{"compound": "Cs2BiSbS4", "space_group": "R3m", "system": "superlattice, 2/2 stacking", "method": "r2SCAN meta-GGA", "volume [Å³ per atom]": 30}
{"compound": "AgLaPdPtAl2", "space_group": "P2/c", "system": "2 + 2 superlattice", "method": "r2SCAN+SOC", "volume [Å³ per atom]": 19}
{"compound": "TiPtSi2", "space_group": "Cmcm", "method": "HSE06 hybrid DFT", "volume [Å³ per atom]": 15}
{"compound": "YLu", "space_group": "P-3m1", "system": "superlattice, 4/4 stacking", "method": "HSE06 hybrid DFT", "volume [Å³ per atom]": 32}
{"compound": "YLuBi2O8", "space_group": "P-1", "system": "superlattice, 2/2 stacking", "method": "DFT (PBEsol)", "volume [Å³ per atom]": 13}
{"compound": "SnPbMg2Se2Te2", "space_group": "P3m1", "system": "1 + 1 superlattice", "method": "r2SCAN meta-GGA", "volume [Å³ per atom]": 32}
{"compound": "In4SbAs2P", "space_group": "Cm", "system": "1 + 1 superlattice", "method": "DFT (PBEsol)", "volume [Å³ per atom]": 29}
{"compound": "AlAg", "space_group": "P-6m2", "system": "superlattice, 1/1 stacking", "method": "r2SCAN meta-GGA", "volume [Å³ per atom]": 16, "measured": "AlAg (R-3m): volume = 17.18 Å³/atom (diffraction)"}
{"compound": "1T-VTe2", "space_group": "P-3m1", "method": "rev-vdW-DF2", "volume [Å³ per atom]": 25, "measured": "VTe2 (C2/m): volume = 24.47 Å³/atom (diffraction)"}
{"compound": "Gd2Ni2SnGe", "space_group": "P-6m2", "system": "1 + 1 superlattice", "method": "DFT (PBEsol)", "volume [Å³ per atom]": 19}
{"compound": "VCoSiGe", "space_group": "Pmm2", "system": "superlattice, 1/1 stacking", "method": "HISS", "volume [Å³ per atom]": 12}
{"compound": "Ca2Mg4Se3S3", "space_group": "P2/c", "system": "superlattice, 2/2 stacking", "method": "DFT (PBEsol)", "volume [Å³ per atom]": 20}
{"compound": "Rb2MnBr2Cl2", "space_group": "I4/mmm", "system": "superlattice, 1/1 stacking", "method": "PET-OMat-S (machine-learned potential)", "remark": "not the ground state", "volume [Å³ per atom]": 32}
{"compound": "Ba2Zn", "space_group": "I4/mmm", "method": "DFT (PBEsol)", "volume [Å³ per atom]": 40}
{"compound": "Ti2GaC MAX phase", "space_group": "P63/mmc", "method": "r2SCAN meta-GGA", "volume [Å³ per atom]": 14}
{"compound": "NbCrB3", "space_group": "Amm2", "system": "superlattice, 1/1 stacking", "method": "SevenNet-l3i5 (machine-learned potential)", "volume [Å³ per atom]": 9}
{"compound": "SbInO3", "space_group": "R3c", "method": "vdW-DF-cx", "volume [Å³ per atom]": 14}
{"compound": "In2AlGaN2As2", "space_group": "Pc", "system": "superlattice, 2/2 stacking", "method": "PET-MAD-S 1.6 (machine-learned potential)", "volume [Å³ per atom]": 19}
{"compound": "PbSi5", "space_group": "P21/m", "method": "r2SCAN meta-GGA", "volume [Å³ per atom]": 23}
{"compound": "Sc2TeSe", "space_group": "R3m", "method": "PET-OMAD-S (machine-learned potential)", "volume [Å³ per atom]": 22}
{"compound": "FeCoPt2Ni2", "space_group": "P-6m2", "system": "superlattice, 1/1 stacking", "method": "EAM (force field)", "volume [Å³ per atom]": 12}
{"compound": "BaAgS2", "space_group": "Cmcm", "method": "DFT-LDA", "volume [Å³ per atom]": 25}
{"compound": "Hg2ZnCdS4", "space_group": "Cm", "system": "superlattice, 1/1 stacking", "method": "Stillinger-Weber (force field)", "volume [Å³ per atom]": 24}
{"compound": "Sr4RhAu", "space_group": "P4/mmm", "system": "superlattice, 1/1 stacking", "method": "PET-OMat-S (machine-learned potential)", "volume [Å³ per atom]": 35}
{"compound": "ZrWSe4", "space_group": "R3m", "system": "1 + 1 superlattice", "method": "optB88-vdW", "volume [Å³ per atom]": 23}
{"compound": "V2CSn MAX phase", "method": "DFT (PBEsol)", "volume [Å³ per atom]": 13}
{"compound": "rhombohedral molybdenum diboride", "method": "DFT (PBEsol)", "volume [Å³ per atom]": 9, "measured": "MoB2 (P6/mmm): volume = 8.36 Å³/atom (diffraction)"}
{"compound": "RbTlK2Cd2O4", "space_group": "P4mm", "system": "superlattice, 2/2 stacking", "method": "SevenNet-l3i5+D3(BJ) (machine-learned potential)", "volume [Å³ per atom]": 23}
{"compound": "Zr3Ru2Ir", "space_group": "P4/mmm", "method": "HSE06 hybrid DFT", "volume [Å³ per atom]": 17}
{"compound": "Ti4Zn2ON", "space_group": "Amm2", "system": "superlattice, 1/1 stacking", "method": "DFT (PBEsol)", "volume [Å³ per atom]": 12}
{"compound": "InAu2Bi", "space_group": "Amm2", "method": "PET-OMAD-S (machine-learned potential)", "volume [Å³ per atom]": 22}
{"compound": "AGS", "space_group": "P-4m2", "method": "SevenNet-0+D3(BJ) (machine-learned potential)", "volume [Å³ per atom]": 21, "measured": "AgGaS2 (I-42d): volume = 21.30 Å³/atom (diffraction)"}